First-principles data

crystal & symmetry & case & experimental value & functional & result \\
\hline
Ge3SiTe4 & Pmn21 & - & - & r2SCAN+rVV10 & net magnetic moment μ 0.00 μB/atom \\
Li4BaZn & Pmma & treated as non-magnetic & - & DFT-r2SCAN & volumetric mass density 2.47 g cm⁻³; atomisation energy per atom 1.67 eV per atom; density of states at the Fermi level 0.681 per eV per atom \\
CaY2O4 & Fd-3m & - & - & DFT-r2SCAN & volumetric mass density 4.23 g cm⁻³; decomposition energy (negative if stable) 57 meV per atom; atomisation energy per atom 6.73 eV per atom \\
monazite-type yttrium phosphate & - & - & YPO4 (I41/amd): optical gap = 8.55 eV (powder, 7 K, exciton peak in VUV luminescence excitation spectrum) & DFT-HSE06 & calculated band gap 7.62 eV \\
CsSi & I41/acd & - & CsSi (P-43n): volume = 38.53 Å³/atom (293 K, diffraction) & r2SCAN+rVV10 & mean atomic volume 36.5 Å³/atom \\
Pb2MoO4(SO4) & I-4 & - & - & r2SCAN+rVV10 & energy gain upon hole self-trapping 0.32 eV; separation between the STH level and the top of the valence band 1.26 eV \\
MgSi4C4O & P3m1 & - & - & DFT-HSE06 & K_HSE06 212 GPa; G_HSE06 176 GPa; E (HSE06) 413 GPa \\
Mg8ScZr7N16 & P-42m & - & - & DFT-r2SCAN & calculated band gap 0.00 eV \\
arsenic trisulfide & Fd-3m & - & As4S6 (amorphous): optical gap = 2.3 eV (approximate one-photon absorption edge); As4S6 (phase not stated): smallest direct gap = 2.9 eV (single crystal, optical absorption and reflectivity) & DFT-HSE06 & calculated minimum direct band gap 2.97 eV; calculated energy gap including spin-orbit interaction 2.95 eV \\
niobium pentoxide & I-4m2 & - & Nb2O5 (orthorhombic, Pbam): band gap = 3.5 eV & DFT-HSE06 & calculated minimum direct band gap 2.15 eV \\
MoTeO6 & Pc & - & - & DFT-r2SCAN & net magnetic moment μ 0.00 μB/atom \\
Cs3Ga2BTe2S4 & C2/c & - & - & r2SCAN+rVV10 & volumetric mass density 3.49 g cm⁻³; decomposition energy (negative if stable) 85 meV per atom; atomisation energy per atom 3.67 eV per atom \\